Relaxed structures from a DFT study of Se on O's site in LiTaO3 (R3c)

They can include metastable forms and reference structures, such as a clean host or a free molecule. Learned potentials proposed many of the starting structures, and made any amorphous part.

A periodic cell (Li38O113SeTa38), relaxed in r2SCAN with forces of up to 0.20 eV/Å left:
190
Lattice="7.706 10.3812 4.6005 12.8434 -1.483 -4.6005 -5.1374 11.8642 -4.6005" pbc="T T T"
O 6.188 10.427 -7.681
O 8.477 8.851 -7.649
O 8.665 11.565 -7.581
Li 7.787 13.289 -7.08
Li 5.122 8.885 -6.897
Li 10.375 8.861 -6.89
Ta 7.817 10.114 -6.321
Ta 10.279 5.925 -6.181
Ta 2.543 10.364 -6.221
Ta 10.27 14.835 -6.175
O 6.731 8.92 -5.285
O 9.386 10.151 -5.265
Se 6.641 11.929 -5.3
O 12.216 3.023 -5.225
O 9.285 4.606 -5.216
O 6.801 5.717 -5.236
O 11.928 5.731 -5.222
O 4.489 7.431 -5.215
O 9.635 7.464 -5.233
O 1.549 9.059 -5.233
O 11.854 9.055 -5.224
O 4.17 10.065 -5.242
O -0.917 10.189 -5.22
O 1.978 11.91 -5.209
O 12.186 11.914 -5.217
O 4.077 13.589 -5.219
O 9.273 13.559 -5.167
O 11.928 14.621 -5.235
O 9.638 16.388 -5.234
O 11.848 17.966 -5.23
O 6.783 14.8 -5.104
Li 2.583 7.443 -4.55
Li 12.861 7.417 -4.569
Li 0.017 11.861 -4.572
Li 10.23 11.87 -4.58
Li 12.813 16.307 -4.573
Li 10.283 2.943 -4.549
Li 7.729 7.358 -4.542
Li 4.537 11.75 -4.51
Li 7.737 16.414 -4.536
Ta 15.398 17.701 -3.958
Ta 10.313 -0.029 -3.887
Ta 7.725 4.439 -3.865
Ta 12.847 4.462 -3.879
Ta 0.014 8.921 -3.868
Ta 5.157 8.875 -3.888
Ta 10.286 8.89 -3.873
Ta -2.541 13.329 -3.901
Ta 12.848 13.346 -3.88
Ta 2.515 13.413 -3.885
Ta 10.278 17.798 -3.884
Ta 7.762 13.497 -3.745
O 10.908 1.583 -2.999
O 10.929 19.342 -2.952
O 8.671 -0.215 -2.906
O 5.803 1.537 -2.919
O 3.573 3.125 -2.928
O 13.853 3.128 -2.929
O 8.719 3.151 -2.903
O 6.057 4.25 -2.928
O 11.208 4.259 -2.914
O 3.234 5.979 -2.906
O 8.358 5.995 -2.933
O 13.499 5.993 -2.929
O 1.015 7.59 -2.919
O 6.15 7.562 -2.921
O 11.281 7.573 -2.926
O -1.632 8.689 -2.917
O 3.507 8.678 -2.931
O 8.627 8.708 -2.936
O 13.767 8.703 -2.936
O 5.728 10.414 -2.893
O 10.908 10.441 -2.93
O 16.06 10.441 -2.927
O 0.67 10.454 -2.926
O -1.536 12.01 -2.937
O 13.854 12.028 -2.927
O 3.573 12.089 -2.919
O 8.73 12.092 -2.89
O 0.897 13.179 -2.915
O 11.214 13.158 -2.909
O 16.339 13.159 -2.906
O -1.945 14.869 -2.912
O 3.24 14.905 -2.925
O 13.5 14.88 -2.937
O 8.468 15.029 -2.876
O 16.422 16.441 -2.947
O 1.008 16.468 -2.937
O 6.16 16.516 -2.894
O 11.293 16.486 -2.932
O 3.493 17.595 -2.933
O 13.781 17.585 -2.943
O 8.635 17.654 -2.913
O 6.149 13.276 -2.732
Li 7.752 1.498 -2.259
Li 0.012 5.945 -2.261
Li 5.151 5.936 -2.259
Li 10.277 5.931 -2.26
Li 15.421 5.938 -2.272
Li 2.593 10.402 -2.269
Li 7.703 10.419 -2.319
Li 12.85 10.388 -2.277
Li -0.027 14.854 -2.255
Li 7.694 19.303 -2.267
Li 15.412 14.822 -2.245
Li 5.149 14.888 -2.225
Li 10.337 14.865 -2.227
Ta 0.021 2.98 -1.589
Ta 5.121 2.982 -1.6
Ta 2.581 7.424 -1.576
Ta 7.715 7.424 -1.579
Ta 12.863 7.434 -1.583
Ta 17.988 7.418 -1.592
Ta 0.003 11.873 -1.569
Ta 5.155 11.902 -1.577
Ta 10.29 11.883 -1.57
Ta 15.427 11.865 -1.573
Ta 2.579 16.288 -1.604
Ta 12.866 16.311 -1.58
Ta 5.145 20.745 -1.592
Ta 10.336 2.973 -1.546
Ta 7.721 16.374 -1.54
O 1.941 0.046 -0.66
O 17.339 8.959 -0.655
O 1.89 17.826 -0.657
O 4.143 19.392 -0.681
O 1.666 20.529 -0.662
O 4.152 1.634 -0.641
O 1.659 2.763 -0.62
O 6.762 2.792 -0.608
O 4.486 4.506 -0.63
O 9.635 4.528 -0.642
O 1.575 6.104 -0.62
O 6.71 6.1 -0.627
O 11.849 6.121 -0.624
O 4.228 7.218 -0.621
O 9.361 7.228 -0.626
O 14.504 7.224 -0.634
O 1.937 8.961 -0.631
O 7.071 8.956 -0.628
O 12.209 8.97 -0.642
O 14.42 10.541 -0.622
O 4.136 10.576 -0.617
O 9.29 10.555 -0.624
O 19.562 10.556 -0.642
O 17.068 11.636 -0.634
O 1.653 11.676 -0.625
O 6.793 11.659 -0.618
O 11.946 11.681 -0.622
O 4.484 13.41 -0.589
O 9.638 13.416 -0.618
O 14.78 13.397 -0.614
O 1.573 14.986 -0.633
O 6.723 15.042 -0.596
O 11.844 14.99 -0.634
O 4.216 16.117 -0.623
O 9.368 16.159 -0.577
O 7.052 17.895 -0.61
Li 2.567 4.455 0.043
Li 7.722 4.482 0.006
Li 5.144 8.916 0.02
Li 10.29 8.906 0.029
Li 15.43 8.904 0.01
Li 7.71 13.363 0.036
Li 12.861 13.367 0.027
Li 5.154 17.797 0.038
Li 2.572 13.353 0.054
Ta 5.139 5.935 0.718
Ta 10.281 5.936 0.712
Ta 2.583 10.393 0.714
Ta 7.716 10.388 0.714
Ta 12.847 10.403 0.711
Ta 5.138 14.836 0.732
Ta 10.283 14.853 0.721
O 3.497 5.729 1.678
O 5.787 7.467 1.662
O 10.935 7.481 1.652
O 3.579 9.062 1.665
O 8.72 9.065 1.664
O 13.847 9.061 1.667
O 6.07 10.182 1.671
O 11.209 10.175 1.663
O 8.362 11.924 1.669
O 6.153 13.517 1.673
O 8.637 14.64 1.676
O 5.795 16.37 1.685
Li 7.712 7.425 2.286
Li 5.144 11.871 2.331
Li 10.277 11.852 2.324
Li 7.714 10.37 4.548

A periodic cell (Li38O113SeTa38, charge +2), relaxed in r2SCAN:
190
Lattice="7.706 10.3812 4.6005 12.8434 -1.483 -4.6005 -5.1374 11.8642 -4.6005" pbc="T T T"
O 6.199 10.324 -7.726
O 8.515 8.805 -7.637
O 8.646 11.558 -7.552
Li 8 13.331 -7.072
Li 5.101 8.84 -6.871
Li 10.425 8.836 -6.914
Ta 7.854 10.069 -6.397
Ta 10.269 5.933 -6.179
Ta 2.518 10.351 -6.215
Ta 10.285 14.84 -6.165
Se 6.408 12.003 -5.542
O 6.733 9.03 -5.255
O 12.186 2.995 -5.211
O 9.266 4.608 -5.218
O 6.8 5.687 -5.198
O 11.901 5.716 -5.198
O 4.525 7.428 -5.207
O 9.612 7.467 -5.237
O 1.526 9.038 -5.234
O 11.824 9.049 -5.224
O 4.132 10.027 -5.233
O -0.933 10.183 -5.196
O 9.33 10.184 -5.228
O 1.967 11.896 -5.196
O 12.183 11.899 -5.192
O 9.194 13.532 -5.248
O 4.06 13.578 -5.193
O 11.915 14.597 -5.21
O 9.621 16.36 -5.213
O 11.838 17.934 -5.226
O 6.744 14.788 -5.077
Li 10.26 3.03 -4.648
Li 2.583 7.423 -4.559
Li 12.845 7.411 -4.562
Li 0.004 11.844 -4.554
Li 10.204 11.884 -4.592
Li 7.711 16.429 -4.554
Li 7.711 7.37 -4.518
Li 12.793 16.271 -4.547
Li 4.474 11.664 -4.406
Ta 10.257 -0.217 -3.975
Ta 15.384 17.647 -3.974
Ta 7.732 4.421 -3.856
Ta 12.85 4.444 -3.891
Ta 0.018 8.912 -3.857
Ta 5.142 8.868 -3.881
Ta 10.269 8.888 -3.869
Ta -2.531 13.315 -3.894
Ta 12.851 13.313 -3.852
Ta 2.49 13.396 -3.869
Ta 10.268 17.777 -3.868
Ta 7.734 13.526 -3.784
O 13.891 3.139 -2.954
O 5.745 10.486 -3.005
O 8.674 12.057 -2.976
O 16.417 16.415 -2.951
O 10.908 19.331 -2.954
O 8.686 -0.233 -2.88
O 5.788 1.522 -2.915
O 3.567 3.114 -2.926
O 8.786 3.08 -2.935
O 11.202 4.118 -2.924
O 6.075 4.222 -2.907
O 3.222 5.97 -2.909
O 8.366 5.953 -2.898
O 13.456 5.967 -2.914
O 1.014 7.581 -2.912
O 6.159 7.564 -2.926
O 11.267 7.57 -2.926
O -1.638 8.669 -2.91
O 3.512 8.681 -2.902
O 8.616 8.68 -2.924
O 13.767 8.678 -2.918
O 0.658 10.442 -2.905
O 10.893 10.428 -2.925
O 16.077 10.41 -2.886
O -1.549 11.996 -2.921
O 13.866 12.019 -2.886
O 3.52 12.078 -2.876
O 11.19 13.146 -2.913
O 16.355 13.119 -2.878
O 0.869 13.17 -2.901
O -1.956 14.846 -2.896
O 3.227 14.891 -2.912
O 13.497 14.86 -2.914
O 8.454 14.978 -2.866
O 1.002 16.448 -2.933
O 6.15 16.506 -2.889
O 11.296 16.478 -2.912
O 3.49 17.586 -2.904
O 8.624 17.62 -2.904
O 13.795 17.57 -2.916
O 6.123 13.229 -2.797
O 11.183 1.16 -2.459
Li 7.754 1.467 -2.261
Li 0.006 5.939 -2.271
Li 5.149 5.928 -2.277
Li 10.289 5.933 -2.262
Li 15.386 5.927 -2.264
Li 7.69 10.395 -2.298
Li 12.841 10.376 -2.269
Li 7.697 19.29 -2.252
Li 2.584 10.39 -2.23
Li -0.04 14.837 -2.229
Li 15.419 14.788 -2.235
Li 5.15 14.868 -2.229
Li 10.331 14.851 -2.217
Ta 0.014 2.971 -1.585
Ta 5.117 2.953 -1.607
Ta 18.005 7.308 -1.643
Ta 2.573 7.411 -1.57
Ta 7.711 7.412 -1.563
Ta 12.835 7.42 -1.577
Ta 5.139 11.896 -1.573
Ta 10.255 11.873 -1.593
Ta 2.578 16.253 -1.593
Ta 12.872 16.283 -1.567
Ta 5.136 20.745 -1.569
Ta 10.256 3.039 -1.49
Ta 15.451 11.837 -1.537
Ta 0 11.864 -1.548
Ta 7.704 16.368 -1.525
O 4.131 19.378 -0.68
O 1.66 20.503 -0.662
O 1.919 0.035 -0.639
O 4.133 1.616 -0.63
O 1.637 2.744 -0.6
O 6.746 2.778 -0.596
O 4.468 4.482 -0.623
O 9.583 4.534 -0.604
O 1.55 6.084 -0.627
O 6.693 6.082 -0.626
O 11.806 6.099 -0.632
O 4.213 7.193 -0.61
O 9.344 7.225 -0.591
O 14.477 7.183 -0.629
O 1.931 8.942 -0.612
O 7.045 8.937 -0.62
O 17.3 8.894 -0.642
O 12.194 8.955 -0.631
O 14.416 10.527 -0.605
O 4.13 10.556 -0.625
O 9.249 10.551 -0.641
O 19.53 10.559 -0.603
O 6.772 11.64 -0.618
O 1.642 11.661 -0.592
O 11.902 11.656 -0.625
O 4.487 13.4 -0.595
O 9.616 13.403 -0.628
O 14.793 13.367 -0.591
O 1.561 14.967 -0.613
O 6.712 15.018 -0.601
O 11.836 14.978 -0.622
O 4.205 16.1 -0.604
O 9.355 16.141 -0.575
O 1.865 17.798 -0.645
O 7.04 17.876 -0.594
O 17.095 11.643 -0.528
Li 2.534 4.44 0.045
Li 7.681 4.479 0.048
Li 15.348 8.845 0.002
Li 5.125 8.895 -0.003
Li 10.27 8.917 0.03
Li 7.696 13.344 0.032
Li 12.851 13.342 0.018
Li 5.152 17.785 0.047
Li 2.577 13.34 0.076
Ta 5.123 5.878 0.694
Ta 2.579 10.375 0.729
Ta 7.704 10.37 0.717
Ta 12.819 10.393 0.711
Ta 5.144 14.828 0.742
Ta 10.271 14.838 0.724
Ta 10.279 5.964 0.759
O 3.497 5.717 1.699
O 5.795 7.432 1.661
O 10.951 7.481 1.677
O 3.578 9.032 1.666
O 8.72 9.054 1.665
O 13.835 9.054 1.666
O 6.062 10.159 1.693
O 11.193 10.167 1.678
O 8.34 11.9 1.689
O 6.151 13.496 1.675
O 8.63 14.619 1.694
O 5.792 16.353 1.699
Li 7.73 7.407 2.278
Li 10.262 11.842 2.318
Li 5.17 11.851 2.273
Li 7.695 10.36 4.471

A periodic cell (Li38O113SeTa38, charge +4), relaxed in r2SCAN with forces of up to 0.10 eV/Å left:
190
Lattice="7.706 10.3812 4.6005 12.8434 -1.483 -4.6005 -5.1374 11.8642 -4.6005" pbc="T T T"
O 8.506 8.805 -7.569
O 6.223 10.62 -7.431
O 8.75 11.554 -7.417
Li 5.075 8.906 -6.86
Li 10.447 8.882 -6.916
Ta 7.8 9.993 -6.351
Se 7.867 12.783 -6.349
Ta 10.365 14.994 -6.344
Ta 10.255 5.963 -6.214
Ta 2.573 10.372 -6.198
O 11.814 9.084 -5.252
O 4.23 10.164 -5.252
O 9.22 13.381 -5.31
O 12.237 3.003 -5.219
O 9.294 4.612 -5.216
O 6.798 5.733 -5.234
O 11.917 5.762 -5.242
O 4.503 7.482 -5.222
O 9.611 7.47 -5.232
O 6.715 8.993 -5.215
O 1.558 9.068 -5.232
O -0.918 10.193 -5.216
O 9.3 10.19 -5.192
O 1.941 11.921 -5.235
O 12.194 11.926 -5.231
O 4.157 13.49 -5.23
O 6.819 14.463 -5.197
O 11.877 14.609 -5.246
O 9.601 16.332 -5.213
O 11.831 17.951 -5.245
Li 10.282 2.95 -4.674
Li 7.685 16.36 -4.689
Li 2.573 7.442 -4.564
Li 12.847 7.478 -4.593
Li 0.051 11.835 -4.584
Li 12.774 16.282 -4.569
Li 7.708 7.374 -4.499
Li 10.31 11.805 -4.521
Li 4.894 11.817 -4.434
Ta -2.397 13.369 -4.021
Ta 15.371 17.652 -4.017
Ta 10.246 -0.028 -3.93
Ta 7.74 4.476 -3.927
Ta 12.839 4.573 -3.922
Ta 0.028 8.932 -3.866
Ta 5.125 8.91 -3.863
Ta 10.288 8.906 -3.887
Ta 2.548 13.346 -3.912
Ta 12.83 13.356 -3.882
Ta 10.257 17.802 -3.885
Li 12.717 1.833 -3.813
Ta 7.728 13.505 -3.647
O 10.855 1.571 -3.001
O 13.916 3.223 -3.016
O 5.794 10.499 -3
O -1.517 12.037 -2.961
O 8.666 12.023 -2.961
O 11.166 13.149 -2.951
O 16.423 16.436 -2.964
O 8.634 -0.215 -2.934
O 5.787 1.558 -2.941
O 3.575 3.153 -2.92
O 8.701 3.154 -2.891
O 11.262 4.235 -2.882
O 6.064 4.285 -2.943
O 3.234 6.006 -2.931
O 8.357 5.999 -2.937
O 13.511 6.047 -2.938
O 1.024 7.601 -2.932
O 6.143 7.604 -2.91
O 11.281 7.591 -2.93
O -1.633 8.691 -2.922
O 3.491 8.732 -2.92
O 8.63 8.7 -2.918
O 13.759 8.726 -2.922
O 16.056 10.449 -2.936
O 0.664 10.456 -2.922
O 10.907 10.453 -2.947
O 3.583 12.045 -2.94
O 13.836 12.045 -2.92
O 16.339 13.148 -2.929
O 0.928 13.166 -2.927
O 6.066 13.193 -2.889
O -1.951 14.892 -2.94
O 3.231 14.882 -2.946
O 13.475 14.899 -2.949
O 1.005 16.471 -2.947
O 6.196 16.457 -2.946
O 11.299 16.501 -2.937
O 3.509 17.578 -2.938
O 8.63 17.619 -2.903
O 13.791 17.623 -2.927
O 10.914 19.334 -2.939
O 8.493 14.936 -2.832
Li 7.698 1.462 -2.295
Li 0.022 5.973 -2.296
Li 5.14 5.997 -2.326
Li 15.411 6.051 -2.278
Li 2.56 10.408 -2.256
Li 7.698 10.398 -2.3
Li 12.838 10.406 -2.274
Li 15.394 14.806 -2.299
Li 7.715 19.322 -2.279
Li 10.302 5.936 -2.25
Li -0.008 14.833 -2.247
Li 5.136 14.867 -2.247
Li 10.384 14.862 -2.22
Ta 5.203 3.052 -1.658
Ta 10.234 2.958 -1.625
Ta 2.582 7.444 -1.583
Ta 7.754 7.45 -1.602
Ta 17.994 7.378 -1.604
Ta 12.839 7.456 -1.576
Ta 0.013 11.896 -1.58
Ta 5.114 11.857 -1.55
Ta 10.289 11.874 -1.574
Ta 15.403 11.865 -1.595
Ta 2.577 16.247 -1.643
Ta 12.86 16.353 -1.597
Ta 5.157 20.763 -1.587
Ta 7.704 16.407 -1.523
O 4.183 1.657 -0.664
O 1.561 6.128 -0.661
O 1.877 17.804 -0.658
O 4.12 19.422 -0.675
O 1.929 0.053 -0.609
O 1.564 2.751 -0.551
O 6.806 2.778 -0.645
O 4.488 4.505 -0.62
O 9.693 4.481 -0.619
O 6.735 6.087 -0.64
O 11.845 6.115 -0.637
O 4.237 7.219 -0.635
O 9.363 7.205 -0.613
O 14.495 7.21 -0.634
O 17.381 8.925 -0.603
O 1.932 8.967 -0.619
O 7.057 8.951 -0.623
O 12.192 8.976 -0.625
O 4.141 10.534 -0.624
O 9.268 10.555 -0.648
O 14.406 10.551 -0.627
O 19.583 10.621 -0.58
O 17.059 11.63 -0.641
O 1.658 11.67 -0.628
O 6.784 11.668 -0.637
O 11.917 11.679 -0.627
O 4.49 13.404 -0.634
O 9.637 13.416 -0.635
O 14.789 13.408 -0.626
O 1.551 14.991 -0.641
O 6.712 15.019 -0.637
O 11.841 15.014 -0.65
O 4.214 16.109 -0.641
O 9.354 16.163 -0.589
O 7.027 17.891 -0.602
O 1.661 20.554 -0.612
Li 2.524 4.478 -0.111
Li 7.71 13.369 -0.056
Li 7.77 4.452 0
Li 5.126 8.905 0.025
Li 10.28 8.919 0.035
Li 15.403 8.891 0.019
Li 2.569 13.357 0.037
Li 12.858 13.359 -0.03
Li 5.144 17.818 0.025
Ta 5.234 5.951 0.637
Ta 10.308 5.933 0.731
Ta 2.554 10.398 0.723
Ta 7.699 10.369 0.689
Ta 12.855 10.393 0.719
Ta 5.124 14.867 0.703
Ta 10.312 14.87 0.696
O 6.132 13.499 1.643
O 3.537 5.818 1.683
O 5.819 7.475 1.657
O 10.938 7.466 1.684
O 3.597 9.091 1.677
O 8.73 9.084 1.662
O 13.853 9.073 1.673
O 6.088 10.194 1.705
O 11.205 10.179 1.679
O 8.38 11.917 1.653
O 8.642 14.656 1.66
O 5.793 16.36 1.681
Li 7.766 7.421 2.218
Li 10.309 11.86 2.182
Li 5.114 11.868 2.295
Ta 7.708 13.365 2.862
Li 7.704 10.404 4.269

A periodic cell (Li38O113SeTa38, charge +1, atomic moments summing to 0.7 μB), relaxed in r2SCAN with forces of up to 0.10 eV/Å left:
190
Lattice="7.706 10.3812 4.6005 12.8434 -1.483 -4.6005 -5.1374 11.8642 -4.6005" pbc="T T T"
O 8.518 8.821 -7.654
O 6.209 10.417 -7.673
O 8.639 11.595 -7.526
Li 7.815 13.349 -7.084
Li 10.416 8.837 -6.884
Li 5.112 8.883 -6.888
Ta 7.858 10.071 -6.383
Ta 10.274 5.924 -6.176
Ta 2.524 10.344 -6.231
Ta 10.269 14.834 -6.173
O 6.746 8.972 -5.279
O 4.153 10.033 -5.251
O 12.203 3.016 -5.213
O 9.28 4.606 -5.212
O 6.805 5.709 -5.223
O 11.922 5.731 -5.215
O 4.513 7.431 -5.205
O 9.63 7.466 -5.234
O 1.535 9.046 -5.233
O 11.843 9.054 -5.223
O -0.928 10.191 -5.207
O 9.367 10.164 -5.248
O 1.996 11.897 -5.196
Se 6.546 11.867 -5.229
O 12.184 11.911 -5.204
O 9.233 13.54 -5.198
O 4.064 13.587 -5.219
O 11.915 14.61 -5.223
O 9.623 16.374 -5.222
O 11.839 17.954 -5.228
O 6.776 14.72 -5.118
Li 10.28 2.96 -4.553
Li 12.859 7.419 -4.563
Li 4.388 11.741 -4.57
Li 0.01 11.858 -4.565
Li 10.222 11.872 -4.578
Li 12.795 16.294 -4.568
Li 2.586 7.438 -4.548
Li 7.727 7.368 -4.528
Li 7.714 16.407 -4.547
Ta 15.388 17.667 -3.975
Ta 10.31 -0.05 -3.881
Ta 7.723 4.438 -3.864
Ta 12.844 4.465 -3.88
Ta 0.014 8.923 -3.858
Ta 5.147 8.873 -3.885
Ta 10.281 8.889 -3.865
Ta -2.551 13.326 -3.889
Ta 12.848 13.336 -3.867
Ta 2.494 13.419 -3.876
Ta 10.269 17.788 -3.88
Ta 7.78 13.533 -3.734
O 5.771 10.45 -2.953
O 10.921 19.336 -2.957
O 8.674 -0.228 -2.896
O 5.792 1.53 -2.908
O 10.972 1.483 -2.871
O 3.569 3.125 -2.923
O 8.742 3.125 -2.922
O 13.862 3.138 -2.934
O 6.062 4.239 -2.917
O 11.205 4.229 -2.912
O 3.231 5.984 -2.906
O 8.359 5.98 -2.917
O 13.489 5.992 -2.924
O 1.019 7.595 -2.914
O 6.155 7.567 -2.923
O 11.277 7.573 -2.923
O -1.634 8.679 -2.913
O 3.517 8.692 -2.913
O 8.625 8.698 -2.929
O 13.771 8.699 -2.93
O 10.904 10.439 -2.926
O 16.068 10.435 -2.913
O 0.663 10.458 -2.918
O -1.552 12.011 -2.921
O 13.857 12.027 -2.91
O 3.565 12.093 -2.917
O 8.711 12.074 -2.918
O 16.344 13.146 -2.898
O 0.881 13.18 -2.91
O 11.204 13.157 -2.908
O -1.954 14.862 -2.903
O 3.24 14.901 -2.919
O 13.499 14.877 -2.93
O 8.489 15.032 -2.865
O 16.419 16.43 -2.948
O 1.007 16.461 -2.934
O 6.169 16.506 -2.902
O 11.298 16.488 -2.922
O 3.495 17.589 -2.922
O 13.792 17.588 -2.929
O 8.63 17.651 -2.903
O 6.167 13.281 -2.733
Li 7.746 1.486 -2.26
Li 0.009 5.948 -2.261
Li 5.151 5.934 -2.258
Li 10.282 5.931 -2.256
Li 15.414 5.936 -2.27
Li 2.588 10.408 -2.258
Li 7.713 10.401 -2.281
Li 12.849 10.385 -2.272
Li 7.686 19.301 -2.259
Li 15.413 14.807 -2.242
Li -0.038 14.854 -2.243
Li 5.154 14.89 -2.226
Li 10.35 14.867 -2.212
Ta 0.012 2.98 -1.584
Ta 5.108 2.978 -1.596
Ta 2.578 7.42 -1.567
Ta 7.714 7.419 -1.569
Ta 12.857 7.434 -1.578
Ta 17.983 7.4 -1.589
Ta 0 11.873 -1.555
Ta 5.151 11.909 -1.585
Ta 10.279 11.882 -1.573
Ta 15.436 11.856 -1.557
Ta 2.579 16.273 -1.603
Ta 12.871 16.303 -1.577
Ta 5.137 20.748 -1.581
Ta 10.297 2.985 -1.547
Ta 7.715 16.385 -1.525
O 1.873 17.814 -0.652
O 4.135 19.383 -0.686
O 1.662 20.52 -0.652
O 1.921 0.042 -0.635
O 4.134 1.636 -0.622
O 1.644 2.754 -0.604
O 6.754 2.787 -0.6
O 4.478 4.501 -0.623
O 9.634 4.523 -0.624
O 1.567 6.101 -0.62
O 6.703 6.096 -0.623
O 11.84 6.116 -0.624
O 4.223 7.212 -0.612
O 9.357 7.222 -0.613
O 14.498 7.214 -0.63
O 17.342 8.944 -0.638
O 1.937 8.96 -0.623
O 7.065 8.951 -0.624
O 12.202 8.969 -0.636
O 14.418 10.54 -0.611
O 4.14 10.575 -0.629
O 9.277 10.556 -0.628
O 19.551 10.553 -0.638
O 17.075 11.642 -0.592
O 1.651 11.676 -0.615
O 6.784 11.65 -0.617
O 11.93 11.676 -0.618
O 4.489 13.41 -0.595
O 9.632 13.417 -0.62
O 14.783 13.39 -0.607
O 1.568 14.98 -0.626
O 6.723 15.043 -0.593
O 11.842 14.991 -0.627
O 4.212 16.113 -0.616
O 9.363 16.161 -0.568
O 7.04 17.896 -0.601
Li 2.558 4.451 0.047
Li 7.713 4.486 0.015
Li 5.141 8.912 0.023
Li 10.28 8.909 0.033
Li 15.422 8.893 0.005
Li 7.703 13.357 0.036
Li 12.858 13.362 0.028
Li 5.152 17.794 0.047
Li 2.576 13.351 0.065
Ta 5.137 5.928 0.722
Ta 10.284 5.945 0.728
Ta 2.585 10.391 0.719
Ta 7.708 10.39 0.719
Ta 12.833 10.403 0.714
Ta 5.14 14.835 0.737
Ta 10.276 14.854 0.726
O 3.495 5.721 1.691
O 5.786 7.459 1.669
O 10.935 7.482 1.665
O 3.581 9.059 1.668
O 8.72 9.068 1.668
O 13.835 9.055 1.67
O 6.069 10.174 1.683
O 11.2 10.177 1.677
O 8.355 11.922 1.676
O 6.152 13.512 1.675
O 8.635 14.638 1.687
O 5.793 16.366 1.691
Li 7.715 7.424 2.275
Li 5.152 11.863 2.334
Li 10.267 11.855 2.329
Li 7.681 10.369 4.481
